Calculated properties

Compound, Space group, measured, Theory, Result
Ga2Mo2Hf, "P4/mbm, no. 127", -, r²SCAN, bare Drude plasma energy 2.31 eV; smallest eigenvalue of the unscreened plasma frequency tensor 2.07 eV; lowest plasmon energy 19.75 eV; solar absorptance αs (opaque) 49 %; visible light transmission (VLT) through a 10 nm film 20 %; width of the photon-energy range with hyperbolic dispersion 0.00 eV
GaTaO4, C2/m, "GaTaO4 (P2/c): band gap 4.61 eV (powder, diffuse reflectance)", HSE06, computed bandgap energy 5.82 eV
ZrScY2N4, "P2/m, no. 10", -, r²SCAN, mean atoms-in-molecules (AIM) charge on Y 1.87 e; mean atoms-in-molecules (AIM) charge on Sc 1.85 e; mean atoms-in-molecules (AIM) charge on Zr 2.19 e; mean atoms-in-molecules (AIM) charge on N -1.94 e
PaBaCsO4, "I4mm, no. 107", -, r²SCAN, average Bader volume of Cs 32.1 Å3; average Bader volume of Ba 27.1 Å3; average Bader volume of Pa 15.5 Å3; average Bader volume of O 16.1 Å3